Computed values

ZrPtRuZn in F-43m, #216 by hybrid DFT (HSE06) -> D(E) averaged from about 0.2 eV below to about 0.2 eV above EF 0.070 states/eV per atom, G_Hill 89.76 GPa, E_VRH 234.0 GPa, Poisson's ratio νH in the Hill approximation 0.303, aggregate compressional wave velocity VP 5.149 km/s, S-wave velocity of the polycrystalline material 2.736 km/s
ScGeTe3 in P-31m, #162, on the lattice of ScSiTe3 by HSE06+D3(BJ) -> lowest Γ-point phonon frequency excluding acoustic modes (imaginary reported as negative) 60.62 cm-1
HfAu4Ga in Cmmm, #65 by PBEsol+SOC -> D(E) averaged from about 0.2 eV below to about 0.2 eV above EF 0.240 states/eV per atom
In5NP3As in Imm2, #44, -1% uniaxial strain along [100] by r2SCAN+D3(BJ) -> cell volume per atom 23.4 Å³/atom
Ba4SbAs3O14 in C2/m, #12 by DFT (r2SCAN) -> average distance from Sb to its 6 nearest neighbors 2.029 Å, average distance from As to its 6 nearest neighbors 1.900 Å
cinnabar (HgS), +2% biaxial strain in the (0001) plane by HSE06+D3(BJ) -> cell volume per atom 23.6 Å³/atom [experimental value: unstrained HgS (P3221): volume = 23.55 Å³/atom (diffraction)]
RbIn4I5 in I4/m, +1.5% biaxial strain in the (001) plane by DFT-PBEsol -> lowest Γ-point phonon frequency excluding acoustic modes (imaginary reported as negative) 22.20 cm-1
Cs3Li3As2 in R-3m, #166 by r2SCAN+D3(BJ)-ATM -> cell volume per atom 33.4 Å³/atom
CaHOF in R3m, #160, +0.8% biaxial strain in the (0001) plane by WC -> calculated minimum direct band gap 5.129 eV
V2MoIr in Fm-3m, #225 by SG4 -> lowest Γ-point phonon frequency excluding acoustic modes (imaginary reported as negative) 152.0 cm-1
SnPtS4 in P-3m1, at 2 GPa by PBE0 -> calculated band gap 2.00 eV
Cd3Zn2Se3Te2 in Cm, #8 by N12 -> electron band mass 0.07 m_0
NaGeSb in P6_3mc, #186, -1% biaxial strain in the (0001) plane by DFT (r2SCAN) -> lattice parameter a 4.007 Å, c 11.86 Å, volumetric mass density 4.377 g/cc, mean nearest-neighbour distance 2.839 Å, shortest Ge–neighbor distance in the first coordination shell 2.686 Å, longest Ge–neighbour distance in the first coordination sphere 2.686 Å
YCd2SbO6 in R3, #146 by hybrid DFT (HSE06) -> calculated band gap 3.54 eV
SrAlInSnO6 in R3, #146 by SevenNet-l3i5 (machine-learned potential) -> cell volume per atom 12.7 Å³/atom
Zn5S4Te in R3m, #160 by PBE0 -> calculated minimum direct band gap 1.835 eV
TiSi5Mo2Ru4 in I4/mmm, #139 by SevenNet-0 (machine-learned potential) -> S-wave velocity of the polycrystalline material 2.742 km/s, elastic-constant Debye temperature TD 389.4 K
La2RuLi3 in R-3m, #166 by DFT-PBEsol -> D(E) averaged from about 0.2 eV below to about 0.2 eV above EF 0.674 states/eV per atom, ħω_p (directional average) 3.313 eV, free-carrier plasma energy in the ab plane 3.114 eV, c-axis Drude plasma frequency 3.679 eV, direction-averaged ρλ 19.88 10⁻¹⁶ Ω m², basal-plane resistivity scaling figure of merit (ρ0λ) 21.14 10⁻¹⁶ Ω m²
Ti2NbNi in Cmmm, #65 by DFT (r2SCAN) -> lattice parameter a 4.367 Å, lattice parameter b 4.368 Å, c 6.437 Å, volumetric mass density 6.689 g/cc, mean nearest-neighbour distance 2.675 Å, average distance from Nb to its 14 nearest neighbors 2.939 Å
Rh2ZnAl in Fm-3m, #225, +2% uniaxial strain along [001], other dimensions held by MACE-MPA-0 (machine-learned potential) -> lowest Γ-point phonon frequency excluding acoustic modes (imaginary reported as negative) 170.8 cm-1
Ca2TeF2 in Fmmm, #69 by DFT (r2SCAN) -> lattice parameter a 5.594 Å, lattice parameter b 5.599 Å, c 12.45 Å, volumetric mass density 4.185 g/cc, mean nearest-neighbour distance 2.547 Å, average distance from Te to its 20 nearest neighbors 3.610 Å
WTi2Si6 in C222, #21 by mBEEF -> formation enthalpy -0.39 eV/atom
SrAu2Si2 in I4/mmm, #139 by optPBE-vdW -> formation enthalpy -0.48 eV/atom
RbMgAs3O6 in R3 by MACE-MPA-0 (machine-learned potential) -> lowest Γ-point phonon frequency excluding acoustic modes (imaginary reported as negative) 48.96 cm-1
NiAlP in F-43m by hybrid DFT (HSE06) -> D(E) averaged from about 0.2 eV below to about 0.2 eV above EF 0.110 states/eV per atom, G_Hill 51.51 GPa, E_VRH 139.0 GPa, elastic stiffness constant C11 186.1 GPa, elastic stiffness constant C12 137.8 GPa, elastic stiffness constant C44 85.06 GPa
orthorhombic B19 TiNi by DFT-PBEsol (remark: doubtful: it relaxed to a cell whose proportions differ from the given one's by over 8%) -> cell volume per atom 13.0 Å³/atom [experimental value: TiNi (P21/m): volume = 13.73 Å³/atom (diffraction)]
VNbMo6 in Amm2, #38 by hybrid DFT (HSE06) (remark: doubtful: it includes the strain energy of another functional's geometry) -> formation enthalpy -0.09 eV/atom
RbCdSbBr3Cl3 in P1, +1.6% uniaxial strain along [100], other dimensions held by r2SCAN0+SOC -> calculated minimum direct band gap 4.554 eV
Sn2Ge3SiN8 in R3m, #160, +0.75% uniaxial strain along [0001] by DFT (r2SCAN) -> lattice parameter a 5.938 Å, c 14.85 Å, volumetric mass density 6.543 g/cc, mean nearest-neighbour distance 1.937 Å, shortest Sn–neighbor distance in the first coordination shell 2.012 Å, longest Sn–neighbour distance in the first coordination sphere 2.143 Å
Pd3AuZn4 in P4/mmm, #123 by PET-MAD-S 1.6 (machine-learned potential) -> cell volume per atom 14.4 Å³/atom
ScCu2Al3 in P6/mmm, #191 by DFT-PBEsol -> calculated band gap 0.00 eV
YClI2 in C2/m by PET-OMat-S+D3(BJ) (machine-learned potential) -> formation enthalpy -2.03 eV/atom